Computed values

CdMnTe2 (Cm), -1.5% biaxial strain in the (001) plane by PBEsol0 (remark: doubtful: the step to a band edge, which was taken from another method's bands, may not hold here) → calculated bandgap energy 2.8 eV [experiment: unstrained CdMnTe2 (alloy, F-43m): band gap = 2.1 eV (293 K, optical absorption edge)]